formula  symmetry  system  theory  remark  result  experiment
rock-salt InAs  Fm-3m  +0.8% biaxial strain in the (111) plane  SevenNet-l3i5 (machine-learned potential)  without LO-TO splitting  highest optical phonon frequency at Γ 51 cm^-1  unstrained InAs (zinc blende, F-43m): highest zone-centre phonon 218.7 cm⁻¹ (300 K, micro-Raman backscattering)
monoclinic Pt2RuIrSi4  #6  at a pressure of 12 GPa  MACE-MPA-0 (machine-learned potential)  -  V/N 14 Å³ per atom  -
α-cristobalite-like CO2  #92  -  HSE06@PBE  -  calculated E_gap 9.0 eV  -
tetragonal MgAlCH  #123  -  SevenNet-0 (machine-learned potential)  doubtful: it relaxed to a cell whose proportions differ from the given one's by over 8%  Hill shear modulus 86.79 GPa; Young's modulus (Voigt–Reuss–Hill average) 223.0 GPa; C11 367.5 GPa; C12 130.1 GPa; C13 77.98 GPa; C33 275.9 GPa  -